Simulation summary

When orthorhombic intermetallic Ni$_{3}$Cu$_{3}$Sn$_{2}$ (Pmm2, orthorhombic) (biaxial ε$_{∥}$ = -0.5%, (001) plane) is calculated with PBEsol, the mean atomic volume is 13.1 Å3/atom.

We ran PBE on monoclinic Si$_{4}$CGe$_{3}$ (Pm, monoclinic) and found that its mean atomic volume is 18.9 Å3/atom.

Experimentally, RuAl (Pm-3m) has a volume of 13.39 Å³/atom (diffraction). We ran LDA on RuAl (P213) and found that its mean atomic volume is 13.4 Å3/atom.

We ran PW91 on CuPt-ordered In$_{2}$PAs (biaxial ε$_{∥}$ = +1.5%, (0001) plane) and found that its mean atomic volume is 29.0 Å3/atom.

We ran revPBE on cubic intermetallic TiTaRu$_{2}$ (Fm-3m, cubic) (at a pressure of 3 GPa) and found that its mean atomic volume is 15.4 Å3/atom.

When orthorhombic intermetallic WMo (Imma, orthorhombic) is calculated with PET-OMat-S (machine-learned potential), the mean atomic volume is 16.0 Å3/atom.

When PbBi (Fm-3m) is calculated with PBE, the mean atomic volume is 34.9 Å3/atom.

When rhombohedral cobalt nickel oxide CoNiO$_{4}$ (R-3m, rhombohedral) is calculated with PBE+D3(BJ), the mean atomic volume is 10.2 Å3/atom.

When cubic vanadium manganese silicide V$_{2}$MnSi (Fm-3m, cubic) is calculated with PBE (remark: doubtful), the mean atomic volume is 12.7 Å3/atom.

We ran GFN1-xTB (tight binding) on GeSi5C6 (P3m1) (+1.5% uniaxial strain along [11-20]) and found that its mean atomic volume is 11.5 Å3/atom.

When zinc-blende SiGe (biaxial ε$_{∥}$ = +1.5%, (001) plane) is calculated with PBEsol, the mean atomic volume is 21.9 Å3/atom.

We ran PET-OMat-S (machine-learned potential) on trigonal intermetallic WNbAl$_{10}$ (P312, trigonal) (-2% uniaxial deformation along [0001]) and found that its mean atomic volume is 15.7 Å3/atom.